We ran MACE-MPA-0 (machine-learned potential) on tetragonal LaMnSi (P4/nmm, No. 129) and found that its formation energy is -0.54 eV/atom. We ran HSE06 hybrid DFT on rhombohedral PbBi2TiO6 (R32, No. 155) (at a pressure of 6 GPa) and found that its theoretical E_gap is 1.65 eV. We ran PBE+D3(BJ) on W4S7Te (Cm) (-0.8% uniaxial strain along [100]) and found that its harmonic average of the effective mass of holes over crystal directions is 0.774 m_0, its strain energy is 0.851 meV per atom and its uniaxial stress (tension positive) is -1.764 GPa. We ran PET-OMat-S (machine-learned potential) on W3Mo2N5 (Cm) and found that its volume is 10.3 Å3/atom. We ran GGA-PBE on wurtzite ZnS (P63mc) (+2% biaxial strain in the (0001) plane) and found that its strain energy is 6.481 meV per atom and its average in-plane stress (σxx + σyy)/2 (tensile > 0) is 2.677 GPa. We ran GGA-PBE on CoVSi2 (Pmmm) and found that its formation energy is -0.33 eV/atom. When Ga4P2AsSb (R3m) is calculated with r2SCAN meta-GGA (remark: without LO-TO splitting), the highest phonon wavenumber at q = 0 (without LO–TO splitting) is 371 cm^-1. We ran rigid-ion Morse (force field) on tetragonal SiGeO4 (I41md, No. 109) (+2% strain applied along the [001] axis) (remark: without LO-TO splitting) and found that its highest phonon wavenumber at q = 0 (without LO–TO splitting) is 1019 cm^-1. When trigonal MgZnSe2 (P3m1, No. 156) (biaxially strained by -0.8% in the (0001) plane) is calculated with PBEsol+D3(BJ) (remark: without LO-TO splitting), the highest phonon wavenumber at q = 0 (without LO–TO splitting) is 315 cm^-1. When tetragonal ScSn2BiO6 (P4/mmm, No. 123) is calculated with RPBE, the formation energy is -1.26 eV/atom. We ran PET-OMat-S (machine-learned potential) on HfTiO4 (C2/m) (+1% biaxial strain in the (010) plane) and found that its volume is 13.2 Å3/atom. When TiNbAlC (P-6m2) (+0.5% biaxial strain in the (0001) plane) is calculated with GGA-PBEsol, the electronic density of states near the Fermi level (within about 0.2 eV) is 0.353 states/eV per atom, the strain energy is 0.801 meV per atom and the average in-plane stress (σxx + σyy)/2 (tensile > 0) is 1.774 GPa. We ran GGA-PBEsol on Hf3NbN4 (C2/m) (+2.4% biaxial strain in the (010) plane) and found that its longest center-to-vertex distance in the N coordination polyhedron is 2.350 Å and its out-of-plane strain ε⊥ for the (010) orientation is -1.562 %. When a sheet of HfO2 is calculated with GGA-PBE, the ionization energy is 7.87 eV. We ran GGA-PBE on rhombohedral Al2SbP (R3m, No. 160) (Pm atomic arrangement with 50% mixed pairs) (remark: doubtful: it includes the strain energy of another functional's geometry) and found that its configurational energy (R3m ordering taken as zero) is -0.015 meV per atom. When orthorhombic ZrTiNbN3 (Imm2, No. 44) is calculated with GGA-PBE, the electronic density of states near the Fermi level (within about 0.2 eV) is 0.414 states/eV per atom. When thortveitite-type indium germanate (C2/m, No. 12) (+2.4% strain applied along the [001] axis) is calculated with MACE-MPA-0+D3(BJ) (machine-learned potential), the strain energy is 3.063 meV per atom and the uniaxial stress (tension positive) is 3.150 GPa. When BP (P63/mmc) is calculated with rev-vdW-DF2, the formation energy is -0.02 eV/atom. In the lab, BP (cubic, F-43m) shows a formation enthalpy of -27.6 kcal/mol (298 K). We ran rVV10 on tetragonal YPbPS (P4/mmm, No. 123) (biaxially strained by +1.2% in the (001) plane) and found that its electronic density of states near the Fermi level (within about 0.2 eV) is 0.067 states/eV per atom. We ran DFT-LDA on orthorhombic sodium niobium oxide (Pna21, No. 33) (biaxially strained by -1.5% in the (001) plane) and found that its strain energy is 4.127 meV per atom and its average in-plane stress (σxx + σyy)/2 (tensile > 0) is -3.788 GPa. We ran GGA-PBEsol on monoclinic Hf6C5 (C2/m, No. 12) (biaxially strained by +0.8% in the (001) plane) and found that its cell length a is 5.704 Å, its b lattice parameter is 9.860 Å, its unit-cell edge length c is 5.647 Å, its density ρ is 12.56 g/cm3, its mean nearest-neighbour distance is 2.242 Å and its shortest center-to-vertex distance in the Hf coordination polyhedron is 2.221 Å. When TiRu3O8 (P2/m) (-3% biaxial strain in the (001) plane, other dimensions held) is calculated with GFN1-xTB (tight binding), the strain energy is 21.54 meV per atom and the average in-plane stress (σxx + σyy)/2 (tensile > 0) is -11.97 GPa. We ran LAK on zinc-blende cadmium(II) sulfide (remark: without LO-TO splitting) and found that its highest phonon wavenumber at q = 0 (without LO–TO splitting) is 229 cm^-1. Measurements on CdS (F-43m) find a highest zone-centre phonon of 246 cm⁻¹ (film, 4.1 nm, 100 K, in situ resonant Raman). We ran GGA-PBEsol on ScAlO3 (R3c) (at 4 GPa) and found that its wavenumber of the lowest-lying optical phonon at the Brillouin zone centre (negative if imaginary) is 240.7 cm^-1. We ran GGA-PBEsol on Ag2AlGaS4 (I-4) and found that its θD from elastic constants is 269.9 K. We ran PET-OMat-S (machine-learned potential) on rhombohedral Ga6AlP3As4 (R3m, No. 160) (+3% strain applied along the [11-20] axis) and found that its volume is 22.8 Å3/atom. When cubic CsO4Cl (F-43m) (-0.5% uniaxial strain along [110]) is calculated with HSE06@PBE, the theoretical smallest direct gap is 7.218 eV. When hexagonal TaNb3N4 (P-6m2, No. 187) (biaxially strained by -0.75% in the (0001) plane) is calculated with GGA-PBE, the cell length a is 2.935 Å, the unit-cell edge length c is 11.58 Å, the density ρ is 9.912 g/cm3, the mean nearest-neighbour distance is 2.226 Å, the shortest center-to-vertex distance in the Ta coordination polyhedron is 2.225 Å and the longest center-to-vertex distance in the Ta coordination polyhedron is 2.225 Å. When tetragonal Fe2Si5 (P4/mmm, No. 123) (biaxially strained by +3% in the (001) plane) is calculated with GGA-PBE, the volume is 13.9 Å3/atom. We ran HSE06 hybrid DFT on Rb5Sr2Bi3 (I4/mmm) and found that its theoretical smallest direct gap is 0.299 eV. We ran revPBE on a 2D sheet of VSSe (constrained to the MoSSe lattice) (remark: doubtful) and found that its ionization energy is 5.25 eV. When SnGe3 (P-3m1) is calculated with r2SCAN meta-GGA (remark: without LO-TO splitting), the highest phonon wavenumber at q = 0 (without LO–TO splitting) is 279 cm^-1.